{"formula": "Zn8S2Se3Te3", "sg": "Pm", "case": "-1.5% biaxial strain in the (001) plane", "xc": "DFT (PBE)", "computed band gap [eV]": 0.42}
{"formula": "MgVAsO6", "sg": "Cm", "xc": "PBE0", "computed band gap [eV]": 4.62}
{"formula": "Nb2W5", "sg": "C2/m", "case": "(010) plane strained biaxially by -0.5%", "xc": "DFT (PBE)", "computed band gap [eV]": 0.00}
{"formula": "cubic BaTiO3", "case": "under uniaxial strain of -2.4% in the [110] direction, other dimensions fixed", "xc": "GW (G0W0 from PBE)", "computed band gap [eV]": 2.98, "experiment": "unstrained BaTiO3 (Pm-3m): band gap 3.41 eV (thermal gap from high-temperature equilibrium conductivity (above 600 C), conductivity minimum vs PO2)"}
{"formula": "Zr2GeSiO8", "sg": "P3", "case": "-1.5% uniaxial strain along [11-20]", "xc": "PBE+SOC", "computed band gap [eV]": 4.87}
{"formula": "tetragonal HfO2", "case": "uniaxially strained by -1.5% along [001]", "xc": "GW (G0W0 from PBE)", "computed band gap [eV]": 6.20, "experiment": "unstrained HfO2 (amorphous): band gap 5.7 eV (electron energy loss spectroscopy)"}
{"formula": "LiInO2", "sg": "P63/mmc", "case": "at 4 gigapascals", "xc": "mBJ", "computed band gap [eV]": 4.13, "experiment": "LiInO2 (I41/amd): optical gap 4.0 eV (from a Tauc plot, at an unstated temperature, by diffuse reflectance, on a powder)"}
{"formula": "RuNiSi2", "sg": "P21", "case": "(100) plane strained biaxially by -0.8%", "xc": "HSE03", "computed band gap [eV]": 0.00}
{"formula": "InAl2As3", "sg": "P3m1", "xc": "HSE06 hybrid DFT", "computed band gap [eV]": 1.60}
{"formula": "B1 SrSe", "xc": "GW (G0W0 from PBE)", "computed band gap [eV]": 3.54, "experiment": "band gap 3.81 eV (NaCl type, single crystal, 2 K, indirect, X conduction band to Gamma valence band)"}
{"formula": "21R-SiC", "case": "(0001) plane strained biaxially by +1.6%", "xc": "PBEsol+D3(BJ)", "computed band gap [eV]": 1.63, "experiment": "unstrained SiC (21R, R3m): band gap 2.86 eV (exciton energy gap, at 4.2 or 6 K)"}
{"formula": "2H-WSe2", "sg": "P63/mmc", "case": "-3% biaxial strain in the (0001) plane", "xc": "HSE06 hybrid DFT", "remark": "doubtful: the step to a band edge, which was taken from another method's bands, may not hold here", "computed band gap [eV]": 1.39, "experiment": "unstrained WSe2 (2H, P63/mmc): band gap 1.2 eV (bulk, indirect)"}
{"formula": "CaSrTi2O6", "sg": "Pmm2", "case": "lattice fixed to that of CaSrHf2O6", "xc": "PBE0+D3(BJ)", "computed band gap [eV]": 4.37}
{"formula": "tetragonal CuI", "case": "under uniaxial strain of +2% in the [110] direction, other dimensions fixed", "xc": "PBE0", "computed band gap [eV]": 3.47, "experiment": "unstrained CuI (sphalerite, F-43m): band gap 2.95 eV (298 K, direct)"}
{"formula": "C40 WSi2", "case": "(10-10) plane strained biaxially by +1.5%", "xc": "SCAN", "computed band gap [eV]": 0.28, "experiment": "WSi2 (hexagonal, P6222): band gap 0.4 eV (film, resistivity vs temperature)"}
{"formula": "HfTi3O8", "sg": "C222", "case": "+1.5% uniaxial strain along [100]", "xc": "HSE06 hybrid DFT", "computed band gap [eV]": 3.72}
{"formula": "AgAsO2", "sg": "C2", "case": "under uniaxial strain of +1.5% in the [001] direction, other dimensions fixed", "xc": "DFT-LDA", "computed band gap [eV]": 2.22}
{"formula": "Ba3CdSb2O9", "sg": "P-3m1", "xc": "HSE06 hybrid DFT", "computed band gap [eV]": 1.50}
{"formula": "ZnSiN2", "sg": "P3m1", "case": "(0001) plane strained biaxially by +1.2%", "xc": "B3LYP", "computed band gap [eV]": 2.22}
{"formula": "In4Se3S", "sg": "P3m1", "xc": "PBE+D3(BJ)", "computed band gap [eV]": 0.39}
{"formula": "LiErSe2", "sg": "R-3m", "xc": "DFT-LDA", "computed band gap [eV]": 0.00}
{"formula": "GeP", "case": "two-dimensional structure, ε_biax = -0.5% in plane", "xc": "PBE0@PBE", "computed band gap [eV]": 3.04}
{"formula": "InGaAlN3", "sg": "P3m1", "xc": "r2SCAN+rVV10", "computed band gap [eV]": 0.87}
{"formula": "Cu2AsF", "sg": "P-4m2", "xc": "vdW-DF-cx", "computed band gap [eV]": 0.00}
{"formula": "TiZrO4", "sg": "P-4m2", "xc": "AM05", "computed band gap [eV]": 2.35, "experiment": "TiZrO4 (alloy, Pbcn): band gap 3.65 eV (diffuse reflectance at room temperature)"}
{"formula": "Sc2CH2", "sg": "I-4m2", "xc": "HSE06 hybrid DFT", "computed band gap [eV]": 1.57}
{"formula": "CsTiCl3", "sg": "P63/mmc", "case": "-1.5% biaxial strain in the (0001) plane", "xc": "DFT (PBE)", "computed band gap [eV]": 0.00}
{"formula": "Na2PtI6", "sg": "Fm-3m", "xc": "HSE06@PBE", "computed band gap [eV]": 0.90}
{"formula": "M'-YTaO4", "xc": "DFT (PBE)", "computed band gap [eV]": 4.08, "experiment": "optical gap 5.1 eV (at an unstated temperature, from absorption and luminescence, on a powder)"}
{"formula": "LaCrGe3", "sg": "P63/mmc", "case": "(0001) plane strained biaxially by -2%", "xc": "revPBE", "computed band gap [eV]": 0.00, "experiment": "unstrained LaCrGe3 (hexagonal, P63/mmc): band gap 0 eV (metallic, no gap)"}
{"formula": "magnesite (MgCO3)", "sg": "R-3c", "case": "uniaxially strained by +3.6% along [11-20]", "xc": "rSCAN", "computed band gap [eV]": 5.74}
{"formula": "cubic pyrochlore Y2Ge2O7", "case": "uniaxially strained by -1.2% along [111]", "xc": "HSE06@PBE", "computed band gap [eV]": 5.13}